Calculated properties

Crystal & Symmetry & Case & Theory & Calculated bandgap energy [eV] & measured \\
\hline
MoSSe & P-6m2 & -0.5% uniaxial strain along [0001] & PBE0@PBE & 1.8 & MoSSe (Janus 1H monolayer, P3m1): optical gap = 1.75 eV (monolayer, 77 K, photoluminescence) \\
In2Al2PBi3 & Pmm2 & - & DFT (LDA) & 0.0 & - \\
Ga6P5As & P3m1 & +2.25% shear strain between [0001] and [1-100] & WC & 0.9 & - \\
SnSSe & P2_1/m & - & PBE+D3(BJ) & 0.6 & SnSSe (alloy, P-3m1): band gap = 1.59 eV (nanostructure, diffuse reflectance) \\